Relaxed structures from a DFT study of Cr on As's site in As2Se3 (C2/m)

They can include metastable forms and reference structures, such as a clean host or a free molecule. Learned potentials proposed many of the starting structures, and made any amorphous part.

A periodic cell (As19CrSe30, charge +3), relaxed in r2SCAN+rVV10 with forces of up to 0.20 eV/Å left:
50
Lattice="-0.8078 0 9.4708 6.8407 -9.333 0.0162 6.8407 9.333 0.0162" pbc="T T T"
Se 4.914 -1.831 0.222
Se 4.916 1.841 0.221
Se 5.036 -5.561 0.284
Se 11.877 0.002 0.29
Se 5.042 5.568 0.279
As 2.623 1.905 1.25
As 2.621 -1.899 1.252
As 9.476 0.003 1.303
As 9.514 -3.687 1.395
As 9.51 3.692 1.393
Se 7.122 0.002 2.637
Se 7.149 -3.78 2.781
Se 7.14 3.789 2.78
Se 3.557 -3.729 3.116
Se 3.458 0.002 3.106
Se 3.566 3.734 3.12
Se 7.309 -7.699 3.176
Se 10.289 -1.854 3.19
Se 10.282 1.866 3.186
Se 7.303 7.704 3.173
As 8.054 -1.837 4.076
As 8.047 1.844 4.072
As 8.273 -5.554 4.214
As 8.261 5.561 4.212
Cr 1.673 0.002 4.351
As 4.825 1.846 5.348
As 4.782 -5.637 5.357
As 4.827 -1.84 5.352
As 11.614 0.004 5.437
As 4.779 5.646 5.351
Se 2.449 -1.718 6.032
Se 2.449 1.721 6.029
Se 9.375 -3.683 6.262
Se 9.374 3.69 6.267
Se 9.388 0.006 6.359
Se 5.728 -3.697 6.7
Se 5.726 3.702 6.697
Se 5.754 -7.445 6.774
Se 5.712 0.002 6.765
Se 5.756 7.455 6.77
As 3.228 0 8.134
As 3.307 -3.838 8.191
As 10.164 -1.822 8.192
As 10.16 1.828 8.191
As 3.314 3.841 8.19
Se 0.934 0.005 9.144
Se 7.808 -5.602 9.248
Se 7.826 -1.868 9.207
Se 7.824 1.869 9.204
Se 7.806 5.61 9.241

A periodic cell (As19CrSe30, charge +1, net moment 2 μB), relaxed in r2SCAN+rVV10 with forces of up to 0.15 eV/Å left:
50
Lattice="-0.8078 0 9.4708 6.8407 -9.333 0.0162 6.8407 9.333 0.0162" pbc="T T T"
Se 5.054 -5.533 0.279
Se 4.977 -1.837 0.258
Se 11.9 0.004 0.321
Se 4.976 1.839 0.258
Se 5.059 5.539 0.283
As 9.541 0.005 1.319
As 9.501 -3.724 1.354
As 2.657 -1.845 1.371
As 2.663 1.849 1.368
As 9.498 3.738 1.351
Se 7.12 0.002 2.632
Se 7.131 -3.743 2.68
Se 7.126 3.75 2.677
Se 7.228 -7.604 3.004
Se 7.212 7.613 3.011
Se 3.509 0.01 3.082
Se 3.47 -3.741 3.18
Se 10.281 -1.859 3.217
Se 10.275 1.863 3.216
Se 3.473 3.75 3.176
As 8.033 -1.857 4.045
As 8.029 1.863 4.044
As 8.1 -5.605 4.144
As 8.091 5.611 4.141
Cr 1.551 0.004 4.463
As 4.805 -1.839 5.324
As 4.807 1.848 5.32
As 4.799 -5.609 5.374
As 11.625 0.002 5.416
As 4.796 5.615 5.377
Se 2.471 -1.778 6.072
Se 2.474 1.787 6.072
Se 9.419 -3.688 6.304
Se 9.422 3.693 6.298
Se 9.412 -0.001 6.369
Se 5.801 -7.471 6.746
Se 5.726 -3.677 6.702
Se 5.745 0.002 6.708
Se 5.717 3.683 6.71
Se 5.8 7.478 6.748
As 3.301 -3.798 8.218
As 10.195 -1.832 8.193
As 3.305 -0.003 8.203
As 10.194 1.839 8.19
As 3.31 3.804 8.219
Se 7.822 -5.558 9.241
Se 7.858 -1.856 9.191
Se 0.983 0.01 9.234
Se 7.861 1.86 9.192
Se 7.82 5.554 9.226

A periodic cell (As19CrSe30, charge -1, net moment 4 μB), relaxed in r2SCAN+rVV10:
50
Lattice="-0.8078 0 9.4708 6.8407 -9.333 0.0162 6.8407 9.333 0.0162" pbc="T T T"
Se 5.041 -5.515 0.275
Se 4.941 -1.855 0.279
Se 11.937 0.003 0.277
Se 4.941 1.864 0.282
Se 5.042 5.525 0.274
As 9.471 -3.738 1.295
As 9.576 0.005 1.325
As 9.474 3.747 1.284
As 2.633 -1.773 1.511
As 2.632 1.776 1.507
Se 7.135 -3.704 2.696
Se 7.19 0.005 2.661
Se 7.131 3.713 2.696
Se 7.153 -7.547 2.986
Se 3.657 0.002 2.98
Se 7.152 7.555 2.985
Se 3.462 -3.729 3.183
Se 10.362 -1.854 3.203
Se 10.361 1.865 3.197
Se 3.466 3.734 3.182
As 8.131 -1.864 4.066
As 8.131 1.873 4.062
As 8.068 5.609 4.146
As 8.075 -5.607 4.151
Cr 1.487 0.004 4.495
As 4.744 -1.846 5.33
As 4.74 1.853 5.329
As 4.797 -5.582 5.366
As 11.743 0.001 5.407
As 4.789 5.587 5.363
Se 2.423 -1.798 6.122
Se 2.418 1.807 6.12
Se 9.419 -3.677 6.257
Se 9.493 0.004 6.328
Se 9.424 3.684 6.256
Se 5.732 -3.644 6.681
Se 5.706 0.005 6.688
Se 5.728 3.65 6.68
Se 5.819 -7.443 6.759
Se 5.819 7.448 6.756
As 3.259 -3.752 8.246
As 10.221 -1.841 8.164
As 10.22 1.842 8.155
As 3.229 0.001 8.271
As 3.259 3.757 8.251
Se 7.799 -5.505 9.2
Se 7.877 -1.827 9.176
Se 7.876 1.83 9.173
Se 7.798 5.512 9.189
Se 0.94 0.002 9.255

A periodic cell (As19CrSe30, net moment 3 μB), relaxed in r2SCAN+rVV10 with forces of up to 0.10 eV/Å left:
50
Lattice="-0.8078 0 9.4708 6.8407 -9.333 0.0162 6.8407 9.333 0.0162" pbc="T T T"
Se 5.048 -5.526 0.28
Se 4.976 -1.836 0.291
Se 11.904 0.004 0.31
Se 4.978 1.844 0.29
Se 5.049 5.535 0.278
As 9.482 -3.749 1.321
As 9.562 0.004 1.315
As 9.48 3.757 1.323
As 2.65 -1.813 1.446
As 2.652 1.819 1.448
Se 7.135 0.003 2.641
Se 7.128 -3.739 2.676
Se 7.126 3.744 2.678
Se 7.191 -7.593 3.008
Se 7.19 7.6 3.011
Se 3.54 0.003 3.111
Se 3.469 -3.739 3.177
Se 10.302 -1.856 3.21
Se 10.301 1.862 3.21
Se 3.471 3.746 3.177
As 8.062 -1.861 4.043
As 8.061 1.866 4.044
As 8.088 -5.604 4.151
As 8.087 5.61 4.153
Cr 1.531 0.004 4.474
As 4.811 -1.846 5.319
As 4.808 1.852 5.316
As 4.802 -5.597 5.37
As 11.595 0.004 5.374
As 4.801 5.603 5.368
Se 2.473 -1.783 6.077
Se 2.473 1.79 6.079
Se 9.426 -3.688 6.285
Se 9.426 3.694 6.285
Se 9.402 0.004 6.353
Se 5.808 -7.477 6.71
Se 5.739 -3.665 6.699
Se 5.745 0.003 6.692
Se 5.738 3.671 6.695
Se 5.807 7.485 6.708
As 3.295 -3.77 8.244
As 10.192 -1.841 8.174
As 10.191 1.846 8.175
As 3.296 3.774 8.244
As 3.276 0.002 8.265
Se 7.825 -5.553 9.226
Se 7.868 -1.847 9.166
Se 0.97 0.003 9.242
Se 7.868 1.852 9.165
Se 7.822 5.557 9.225

A periodic cell (As19CrSe30, charge +2, net moment 1 μB), relaxed in r2SCAN+rVV10 with forces of up to 0.12 eV/Å left:
50
Lattice="-0.8078 0 9.4708 6.8407 -9.333 0.0162 6.8407 9.333 0.0162" pbc="T T T"
Se 5.058 -5.544 0.29
Se 4.958 -1.833 0.261
Se 11.886 0.005 0.293
Se 4.962 1.843 0.259
Se 5.063 5.554 0.284
As 2.648 -1.854 1.343
As 9.524 0.004 1.325
As 2.652 1.863 1.345
As 9.508 -3.722 1.373
As 9.503 3.728 1.372
Se 7.125 0.002 2.645
Se 7.134 -3.743 2.683
Se 7.125 3.751 2.682
Se 7.245 -7.623 3.013
Se 7.239 7.627 3.015
Se 3.463 -3.709 3.146
Se 3.528 0.001 3.058
Se 3.47 3.716 3.149
Se 10.28 -1.87 3.213
Se 10.273 1.881 3.211
As 8.101 -5.605 4.139
As 8.035 -1.865 4.058
As 8.027 1.871 4.055
As 8.095 5.609 4.138
Cr 1.607 0.001 4.438
As 4.823 -5.607 5.395
As 4.848 -1.833 5.371
As 11.632 0.006 5.418
As 4.846 1.838 5.369
As 4.819 5.618 5.391
Se 2.495 -1.77 6.076
Se 2.495 1.776 6.075
Se 9.432 -3.708 6.284
Se 9.433 3.716 6.284
Se 9.415 0.007 6.357
Se 5.737 3.68 6.75
Se 5.809 -7.466 6.754
Se 5.74 -3.673 6.752
Se 5.76 0.002 6.775
Se 5.809 7.478 6.751
As 3.32 -3.811 8.218
As 10.193 -1.831 8.186
As 3.287 0.003 8.182
As 10.191 1.839 8.188
As 3.327 3.816 8.216
Se 7.86 -1.857 9.206
Se 0.972 0.006 9.198
Se 7.857 1.86 9.203
Se 7.817 -5.58 9.26
Se 7.815 5.587 9.252

A periodic cell (As19CrSe30, charge +3), relaxed in r2SCAN+rVV10 with forces of up to 0.14 eV/Å left:
50
Lattice="-0.8078 0 9.4708 6.8407 -9.333 0.0162 6.8407 9.333 0.0162" pbc="T T T"
Se 5.045 1.738 0.141
Se 5.047 -1.733 0.151
Se 4.999 -5.618 0.318
Se 11.82 -0.003 0.343
Se 5.005 5.618 0.309
As 9.508 -3.669 1.28
As 2.808 -1.983 1.349
As 9.507 -0.002 1.34
As 2.808 1.983 1.348
As 9.504 3.668 1.281
Se 7.184 -7.496 2.684
Se 6.995 -3.768 2.675
Se 6.957 -0.001 2.685
Se 6.987 3.763 2.67
Se 7.18 7.493 2.681
Se 3.41 -3.682 3.166
Se 10.185 -1.891 3.212
Se 10.177 1.893 3.203
Se 3.415 3.676 3.168
Se 3.501 -0.008 3.305
As 7.918 -1.89 4.031
As 7.909 1.886 4.029
As 7.987 -5.604 4.086
As 1.265 -0.001 4.125
As 7.978 5.6 4.077
As 4.834 -1.865 5.413
As 11.693 0.003 5.42
As 4.836 1.857 5.409
As 4.886 5.604 5.446
As 4.888 -5.599 5.452
Se 9.447 -3.788 6.314
Se 9.45 0.004 6.292
Se 9.448 3.796 6.327
Se 2.65 -1.769 6.473
Se 2.655 1.76 6.468
Se 5.82 -7.485 6.795
Se 5.805 -3.752 6.821
Se 5.801 3.751 6.817
Se 5.82 7.488 6.791
Se 5.619 -0.003 6.884
As 3.357 -3.791 8.149
As 3.366 3.796 8.14
As 10.183 -1.821 8.169
Cr 3.352 -0.005 8.188
As 10.183 1.821 8.172
Se 1.31 -0.002 9.126
Se 7.879 -5.658 9.223
Se 7.854 -1.881 9.158
Se 7.854 1.869 9.158
Se 7.874 5.661 9.215

A periodic cell (As19CrSe30, charge +3, atomic moments summing to 1.9 μB), relaxed in r2SCAN+rVV10 with forces of up to 0.13 eV/Å left:
50
Lattice="-0.8078 0 9.4708 6.8407 -9.333 0.0162 6.8407 9.333 0.0162" pbc="T T T"
Se 5.069 -1.818 0.241
Se 5.073 1.818 0.239
Se 5.009 -5.629 0.327
Se 11.816 -0.002 0.33
Se 5.01 5.63 0.324
As 9.526 -3.709 1.307
As 2.785 -1.874 1.321
As 9.481 -0.001 1.302
As 2.788 1.872 1.323
As 9.523 3.71 1.303
Se 7.003 -3.773 2.616
Se 6.942 0 2.639
Se 6.999 3.77 2.615
Se 7.112 -7.483 2.661
Se 7.107 7.479 2.659
Se 3.399 -3.729 3.193
Se 10.15 -1.856 3.18
Se 10.15 1.859 3.172
Se 3.401 3.726 3.198
Se 3.426 -0.004 3.282
As 7.876 -1.886 3.987
As 7.875 1.883 3.985
As 7.975 5.609 4.047
As 7.977 -5.612 4.052
As 1.152 -0.004 4.063
As 4.859 -1.881 5.428
As 4.862 1.881 5.43
As 4.909 -5.603 5.46
As 11.76 0.002 5.465
As 4.906 5.603 5.458
Se 9.499 -3.748 6.313
Se 9.49 0.002 6.311
Se 9.501 3.745 6.312
Se 2.658 -1.811 6.436
Se 2.659 1.807 6.433
Se 5.822 -3.739 6.837
Se 5.823 3.741 6.835
Se 5.81 -7.484 6.854
Se 5.697 -0.002 6.862
Se 5.807 7.486 6.854
Cr 3.445 0 8.108
As 3.396 -3.748 8.192
As 10.174 -1.855 8.166
As 10.175 1.855 8.169
As 3.398 3.746 8.193
Se 7.907 -5.679 9.228
Se 7.842 -1.916 9.168
Se 1.197 0.001 9.214
Se 7.841 1.907 9.166
Se 7.904 5.678 9.22

A periodic cell (As19CrSe30, charge +1, atomic moments summing to 1.9 μB), relaxed in r2SCAN+rVV10 with forces of up to 0.10 eV/Å left:
50
Lattice="-0.8078 0 9.4708 6.8407 -9.333 0.0162 6.8407 9.333 0.0162" pbc="T T T"
Se 5.056 -1.804 0.235
Se 5.061 1.805 0.231
Se 5.017 -5.596 0.328
Se 11.85 -0.001 0.349
Se 5.021 5.596 0.322
As 9.544 -3.728 1.316
As 2.759 -1.843 1.285
As 9.531 0 1.319
As 2.762 1.843 1.284
As 9.539 3.731 1.315
Se 7.102 -7.465 2.693
Se 7.026 -3.765 2.673
Se 7.003 -0.003 2.686
Se 7.021 3.762 2.669
Se 7.093 7.466 2.69
Se 3.43 -3.734 3.247
Se 10.216 -1.864 3.226
Se 3.427 -0.005 3.217
Se 10.212 1.868 3.217
Se 3.436 3.728 3.252
As 7.952 -1.89 4.034
As 7.946 1.886 4.029
As 8.028 -5.614 4.089
As 1.165 -0.003 4.054
As 8.022 5.613 4.082
As 4.828 -5.609 5.415
As 4.822 -1.893 5.387
As 4.826 1.89 5.388
As 4.822 5.609 5.41
As 11.699 0.002 5.455
Se 9.449 -3.728 6.341
Se 9.458 0.004 6.339
Se 9.452 3.729 6.343
Se 2.631 -1.795 6.407
Se 2.633 1.788 6.403
Se 5.801 -7.467 6.803
Se 5.799 -3.732 6.769
Se 5.665 -0.004 6.834
Se 5.801 3.733 6.765
Se 5.802 7.47 6.797
Cr 3.437 -0.002 8.087
As 3.372 -3.738 8.198
As 10.197 -1.863 8.179
As 10.195 1.861 8.182
As 3.378 3.736 8.194
Se 7.893 -5.628 9.193
Se 7.868 -1.897 9.188
Se 1.161 -0.001 9.186
Se 7.866 1.887 9.187
Se 7.886 5.627 9.184

A periodic cell (As19CrSe30, charge -1), relaxed in r2SCAN+rVV10 with forces of up to 0.18 eV/Å left:
50
Lattice="-0.8078 0 9.4708 6.8407 -9.333 0.0162 6.8407 9.333 0.0162" pbc="T T T"
Se 5.026 -1.743 0.092
Se 4.986 1.721 0.145
Se 5.017 -5.588 0.341
Se 5.019 5.57 0.306
Se 11.814 -0.009 0.356
As 2.767 -1.804 1.203
As 9.541 -3.742 1.291
As 2.761 1.836 1.317
As 9.532 0.046 1.379
As 9.571 3.731 1.383
Se 7.039 -3.808 2.722
Se 6.971 -0.021 2.696
Se 7.009 3.775 2.694
Se 7.108 -7.505 2.778
Se 7.143 7.474 2.75
Se 10.191 -1.87 3.247
Se 3.522 0.008 3.249
Se 10.133 1.843 3.218
Se 3.475 -3.773 3.275
Se 3.503 3.711 3.272
As 8.089 -5.663 4.136
As 7.93 -1.921 4.065
As 1.293 0.003 4.11
As 7.735 1.878 4.084
As 8.058 5.618 4.115
As 5.018 1.906 5.241
As 4.897 -1.933 5.339
As 4.743 -5.645 5.35
As 11.591 -0.01 5.428
As 4.794 5.599 5.365
Se 9.422 -3.744 6.31
Se 9.38 3.697 6.33
Se 2.688 -1.776 6.379
Se 9.36 -0.007 6.381
Se 2.718 1.714 6.415
Se 5.768 -7.502 6.738
Se 5.796 -3.793 6.7
Se 5.832 3.736 6.706
Se 5.77 7.48 6.735
Se 5.585 0.013 6.817
Cr 3.363 0.049 7.929
As 3.371 -3.74 8.168
As 10.141 -1.849 8.17
As 10.158 1.86 8.193
As 3.395 3.709 8.176
Se 1.21 0.008 9.132
Se 7.908 -5.657 9.193
Se 7.853 -1.936 9.179
Se 7.856 1.884 9.209
Se 7.896 5.664 9.193

A periodic cell (As19CrSe30, charge -1, atomic moments summing to 3.2 μB), relaxed in r2SCAN+rVV10:
50
Lattice="-0.8078 0 9.4708 6.8407 -9.333 0.0162 6.8407 9.333 0.0162" pbc="T T T"
Se 5.051 -1.791 0.238
Se 5.055 1.79 0.233
Se 5.02 -5.604 0.344
Se 5.025 5.606 0.337
Se 11.829 0 0.373
As 9.542 -3.756 1.307
As 2.764 -1.829 1.282
As 9.513 0 1.345
As 2.77 1.83 1.29
As 9.536 3.752 1.32
Se 7.096 -7.476 2.703
Se 7.026 -3.809 2.679
Se 6.993 -0.007 2.678
Se 7.014 3.805 2.672
Se 7.09 7.479 2.702
Se 10.19 -1.869 3.24
Se 3.46 -0.002 3.237
Se 10.181 1.868 3.236
Se 3.448 -3.746 3.255
Se 3.461 3.741 3.251
As 7.921 -1.899 4.005
As 1.194 0.001 4.032
As 7.907 1.892 3.997
As 8.042 -5.631 4.067
As 8.028 5.631 4.061
As 4.827 -5.634 5.434
As 4.865 -1.927 5.417
As 4.87 1.923 5.415
As 4.829 5.641 5.429
As 11.65 0.004 5.454
Se 9.444 -3.722 6.335
Se 9.441 3.723 6.343
Se 2.661 -1.795 6.397
Se 9.42 0.004 6.358
Se 2.663 1.792 6.399
Se 5.784 -7.494 6.786
Se 5.822 -3.765 6.76
Se 5.66 -0.005 6.823
Se 5.822 3.76 6.757
Se 5.785 7.501 6.781
Cr 3.435 -0.004 8.078
As 3.396 -3.747 8.184
As 10.177 -1.853 8.191
As 10.173 1.855 8.191
As 3.403 3.738 8.176
Se 7.904 -5.638 9.17
Se 7.856 -1.887 9.186
Se 1.166 -0.001 9.171
Se 7.854 1.881 9.189
Se 7.899 5.635 9.168

A periodic cell (As19CrSe30, atomic moments summing to 2.6 μB), relaxed in r2SCAN+rVV10 with forces of up to 0.12 eV/Å left:
50
Lattice="-0.8078 0 9.4708 6.8407 -9.333 0.0162 6.8407 9.333 0.0162" pbc="T T T"
Se 5.053 -1.802 0.245
Se 5.055 1.802 0.24
Se 5.022 -5.602 0.337
Se 5.027 5.6 0.333
Se 11.843 0.001 0.352
As 9.552 -3.736 1.317
As 2.755 -1.834 1.276
As 9.542 0.001 1.324
As 2.758 1.834 1.275
As 9.548 3.739 1.319
Se 7.088 -7.467 2.718
Se 7.026 -3.769 2.697
Se 7.017 -0.002 2.708
Se 7.02 3.766 2.695
Se 7.085 7.469 2.718
Se 10.233 -1.865 3.237
Se 3.449 -0.003 3.235
Se 10.228 1.863 3.233
Se 3.452 -3.735 3.264
Se 3.456 3.731 3.265
As 7.977 -1.892 4.045
As 7.972 1.889 4.044
As 8.047 -5.621 4.098
As 1.192 0 4.058
As 8.042 5.618 4.093
As 4.802 -5.61 5.392
As 4.797 -1.892 5.361
As 11.661 0.002 5.442
As 4.797 1.89 5.36
As 4.8 5.609 5.388
Se 9.432 -3.728 6.336
Se 9.432 -0.001 6.346
Se 9.433 3.73 6.337
Se 2.621 -1.793 6.408
Se 2.622 1.789 6.408
Se 5.795 -3.73 6.731
Se 5.797 3.728 6.729
Se 5.789 -7.47 6.778
Se 5.647 -0.002 6.809
Se 5.787 7.472 6.773
Cr 3.443 -0.003 8.087
As 3.385 -3.737 8.197
As 10.194 -1.864 8.175
As 10.193 1.863 8.174
As 3.389 3.734 8.192
Se 7.901 -5.63 9.184
Se 7.876 -1.89 9.192
Se 1.157 -0.002 9.181
Se 7.875 1.884 9.192
Se 7.897 5.628 9.181

A periodic cell (As19CrSe30, charge +2, atomic moments summing to 1.2 μB), relaxed in r2SCAN+rVV10:
50
Lattice="-0.8078 0 9.4708 6.8407 -9.333 0.0162 6.8407 9.333 0.0162" pbc="T T T"
Se 5.05 -1.808 0.246
Se 5.053 1.804 0.242
Se 5.019 -5.631 0.323
Se 11.83 -0.002 0.33
Se 5.023 5.624 0.316
As 9.53 -3.702 1.299
As 2.773 -1.864 1.305
As 9.508 -0.001 1.31
As 2.775 1.861 1.308
As 9.526 3.697 1.293
Se 7.01 3.759 2.648
Se 7.102 -7.479 2.691
Se 7.02 -3.765 2.653
Se 6.983 -0.004 2.664
Se 7.096 7.471 2.689
Se 3.408 -3.734 3.195
Se 10.175 -1.863 3.19
Se 10.172 1.864 3.183
Se 3.417 3.722 3.207
Se 3.444 -0.007 3.279
As 7.915 -1.883 4.025
As 7.911 1.879 4.017
As 8.002 -5.621 4.08
As 1.181 -0.006 4.069
As 7.994 5.611 4.075
As 4.826 -1.896 5.422
As 4.826 1.89 5.42
As 4.874 5.598 5.445
As 4.88 -5.603 5.452
As 11.722 0 5.46
Se 9.472 -3.741 6.306
Se 9.467 0.001 6.311
Se 9.475 3.736 6.308
Se 2.627 -1.807 6.412
Se 2.625 1.794 6.408
Se 5.818 -7.483 6.835
Se 5.832 -3.745 6.816
Se 5.831 3.74 6.81
Se 5.813 7.48 6.832
Se 5.641 -0.006 6.857
Cr 3.381 -0.004 8.104
As 3.392 -3.748 8.187
As 10.179 -1.86 8.165
As 10.179 1.855 8.166
As 3.395 3.738 8.185
Se 7.893 -5.68 9.22
Se 7.841 -1.9 9.172
Se 1.148 0 9.207
Se 7.84 1.883 9.165
Se 7.891 5.673 9.211

A periodic cell (As39CrSe60, atomic moments summing to 2.6 μB), relaxed in r2SCAN+rVV10:
100
Lattice="-13.6814 0 -0.0324 -6.0329 9.333 -9.487 -6.0329 -9.333 -9.487" pbc="T T T"
Se -13.887 0 -18.648
As -16.215 0.003 -17.69
Se -11.836 -1.864 -16.234
Se -18.691 0.001 -16.234
Se -11.838 1.867 -16.235
Se -15.437 -1.866 -15.813
Se -22.277 0.001 -15.818
Se -15.438 1.867 -15.813
As -10.847 -3.744 -14.864
As -17.673 -1.878 -14.886
As -10.837 0.001 -14.863
As -17.673 1.878 -14.886
As -10.851 3.745 -14.867
As -20.934 -1.891 -13.657
As -20.931 1.891 -13.656
As -14.101 -3.738 -13.619
As -14.104 0 -13.598
As -14.102 3.738 -13.619
Se -9.483 -5.597 -12.67
Se -16.328 -3.733 -12.668
Se -16.341 -0.002 -12.659
Se -16.328 3.731 -12.667
Se -9.484 5.595 -12.668
Se -9.436 -1.796 -12.588
Se -9.432 1.795 -12.589
Se -19.915 -3.733 -12.282
Se -19.913 3.735 -12.281
Se -13.086 -5.597 -12.244
Se -13.1 -1.861 -12.228
Se -20.066 0 -12.177
Se -13.099 1.859 -12.227
Se -13.085 5.595 -12.244
Cr -8.661 -0.001 -10.933
As -8.71 -7.455 -10.798
As -15.543 -5.603 -10.813
As -8.677 -3.722 -10.782
As -15.538 -1.868 -10.813
As -15.536 1.864 -10.814
As -8.678 3.719 -10.784
As -15.542 5.598 -10.812
As -8.712 7.451 -10.797
Se -10.956 0.002 -9.854
Se -11.039 -7.453 -9.821
Se -17.879 -5.597 -9.831
Se -11.024 -3.715 -9.835
Se -17.887 -1.873 -9.817
Se -17.885 1.875 -9.816
Se -11.023 3.715 -9.836
Se -17.878 5.597 -9.83
Se -11.04 7.454 -9.82
Se -7.858 -1.78 -9.282
Se -7.857 1.778 -9.282
Se -14.677 -7.467 -9.177
Se -7.826 -5.589 -9.157
Se -14.673 -3.731 -9.183
Se -14.673 0 -9.176
Se -14.671 3.73 -9.184
Se -7.827 5.588 -9.157
Se -14.676 7.466 -9.177
As -17.012 -7.466 -8.205
As -10.159 -5.577 -8.18
As -17.009 -3.717 -8.214
As -10.152 -1.821 -8.246
As -16.999 0.001 -8.189
As -10.153 1.825 -8.244
As -17.008 3.719 -8.214
As -10.159 5.581 -8.178
As -17.01 7.47 -8.203
Se -12.633 -5.587 -6.772
Se -12.627 -1.862 -6.776
Se -12.628 1.865 -6.774
Se -12.632 5.589 -6.771
Se -5.793 -3.729 -6.743
Se -5.789 0 -6.729
Se -5.793 3.732 -6.742
Se -16.245 -5.617 -6.29
Se -9.377 -3.74 -6.312
Se -16.229 -1.867 -6.336
Se -9.377 0.001 -6.336
Se -16.228 1.866 -6.335
Se -9.377 3.742 -6.311
Se -16.24 5.618 -6.289
As -11.618 -3.717 -5.402
As -4.781 -1.865 -5.358
As -11.621 0 -5.416
As -4.778 1.865 -5.357
As -11.617 3.719 -5.401
As -14.9 -3.726 -4.152
As -14.898 3.725 -4.153
As -8.056 -1.868 -4.126
As -14.886 0 -4.136
As -8.056 1.866 -4.126
Se -10.288 -1.867 -3.186
Se -3.446 -0.002 -3.171
Se -10.289 1.865 -3.185
Se -13.89 -1.869 -2.771
Se -13.889 1.866 -2.771
Se -7.053 -0.002 -2.746
As -9.504 -0.003 -1.326
Se -11.846 -0.001 -0.338

A periodic cell (As19CrSe30, net moment 3 μB), relaxed in HSE06 with forces of up to 0.10 eV/Å left:
50
Lattice="-0.8078 0 9.4708 6.8407 -9.333 0.0162 6.8407 9.333 0.0162" pbc="T T T"
Se 5.028 -1.779 0.202
Se 5.029 1.78 0.2
Se 5.01 -5.596 0.324
Se 11.826 0.001 0.343
Se 5.014 5.596 0.32
As 9.573 -3.732 1.321
As 2.778 -1.823 1.278
As 9.56 0.001 1.327
As 2.779 1.826 1.278
As 9.57 3.735 1.323
Se 7.118 -7.469 2.729
Se 7.056 -3.762 2.72
Se 7.039 -0.001 2.723
Se 7.051 3.759 2.719
Se 7.115 7.468 2.729
Se 10.245 -1.864 3.231
Se 3.461 -0.003 3.244
Se 10.241 1.862 3.228
Se 3.462 -3.748 3.279
Se 3.466 3.744 3.281
As 8.003 -1.884 4.045
As 7.999 1.881 4.043
As 8.064 -5.613 4.092
As 1.216 -0.001 4.053
As 8.06 5.611 4.089
As 4.778 -5.611 5.399
As 4.77 -1.903 5.367
As 11.639 0.001 5.449
As 4.771 1.901 5.365
As 4.776 5.609 5.395
Se 9.42 -3.724 6.348
Se 9.421 3.724 6.35
Se 2.599 -1.813 6.383
Se 9.429 -0.001 6.365
Se 2.599 1.81 6.383
Se 5.779 -3.739 6.712
Se 5.779 3.737 6.71
Se 5.767 -7.473 6.763
Se 5.6 -0.002 6.794
Se 5.766 7.472 6.759
Cr 3.382 0 8.023
As 3.378 -3.73 8.195
As 10.182 -1.867 8.18
As 10.181 1.865 8.179
As 3.38 3.728 8.192
Se 7.927 -5.638 9.208
Se 7.898 -1.892 9.213
Se 1.157 -0.001 9.204
Se 7.897 1.885 9.213
Se 7.925 5.634 9.206

A periodic cell (As19CrSe30, charge +3), relaxed in HSE06 with forces of up to 0.11 eV/Å left:
50
Lattice="-0.8078 0 9.4708 6.8407 -9.333 0.0162 6.8407 9.333 0.0162" pbc="T T T"
Se 5.026 -1.695 0.141
Se 5.019 1.738 0.141
Se 4.975 -5.62 0.296
Se 11.815 -0.007 0.313
Se 4.993 5.633 0.277
As 9.541 -3.649 1.28
As 2.807 -1.983 1.339
As 9.521 -0.004 1.345
As 2.815 1.995 1.328
As 9.521 3.641 1.275
Se 7.204 -7.491 2.678
Se 7.028 -3.773 2.69
Se 7.001 -0.007 2.679
Se 7.011 3.762 2.676
Se 7.226 7.479 2.651
Se 3.399 -3.667 3.142
Se 10.19 -1.89 3.209
Se 10.183 1.905 3.188
Se 3.41 3.641 3.154
Se 3.505 -0.01 3.317
As 7.938 -1.894 4.024
As 7.93 1.885 4.008
As 8.001 -5.612 4.068
As 1.279 -0.002 4.093
As 7.992 5.597 4.057
As 4.82 -1.854 5.448
As 11.679 0.009 5.437
As 4.819 1.839 5.436
As 4.868 -5.576 5.476
As 4.863 5.588 5.457
Se 9.445 -3.795 6.312
Se 9.45 0.021 6.292
Se 9.443 3.826 6.355
Se 2.652 -1.745 6.489
Se 2.656 1.737 6.476
Se 5.795 -7.468 6.786
Se 5.793 -3.749 6.821
Se 5.782 3.743 6.806
Se 5.789 7.484 6.781
Se 5.579 -0.004 6.915
As 3.322 -3.806 8.134
As 3.345 3.794 8.121
As 10.175 -1.824 8.168
Cr 3.341 -0.015 8.23
As 10.176 1.801 8.181
Se 1.331 -0.003 9.146
Se 7.891 -5.657 9.241
Se 7.869 -1.88 9.191
Se 7.867 1.854 9.177
Se 7.88 5.67 9.227

A periodic cell (As19CrSe30, charge -1), relaxed in HSE06 with forces of up to 0.11 eV/Å left:
50
Lattice="-0.8078 0 9.4708 6.8407 -9.333 0.0162 6.8407 9.333 0.0162" pbc="T T T"
Se 5.006 -1.774 0.127
Se 5.026 1.76 0.165
Se 4.969 -5.589 0.338
Se 4.989 5.564 0.299
Se 11.78 -0.01 0.366
As 2.77 -1.804 1.231
As 9.55 -3.753 1.282
As 9.527 0.018 1.337
As 2.793 1.805 1.273
As 9.554 3.752 1.348
Se 6.979 -0.029 2.723
Se 7.015 3.759 2.723
Se 7.14 -7.492 2.783
Se 7.058 -3.805 2.754
Se 7.138 7.475 2.772
Se 10.222 -1.862 3.21
Se 3.516 -0.007 3.237
Se 10.175 1.834 3.192
Se 3.455 -3.805 3.271
Se 3.498 3.74 3.29
As 7.991 -1.91 4.043
As 7.912 1.862 4.032
As 8.107 -5.645 4.136
As 1.284 0.002 4.087
As 8.061 5.601 4.102
As 4.815 -1.911 5.346
As 4.842 1.907 5.306
As 4.764 -5.628 5.389
As 4.78 5.612 5.373
As 11.626 0.002 5.457
Se 9.423 -3.714 6.315
Se 2.657 1.772 6.344
Se 9.406 3.68 6.322
Se 2.635 -1.804 6.366
Se 9.41 -0.006 6.374
Se 5.768 -3.771 6.701
Se 5.803 3.748 6.683
Se 5.766 7.481 6.747
Se 5.767 -7.49 6.764
Se 5.578 -0.011 6.77
Cr 3.38 0.027 7.984
As 3.353 -3.691 8.174
As 10.144 -1.88 8.162
As 10.146 1.873 8.196
As 3.397 3.674 8.178
Se 7.932 -5.667 9.186
Se 7.88 -1.938 9.175
Se 1.177 -0.001 9.184
Se 7.873 1.881 9.19
Se 7.904 5.665 9.199
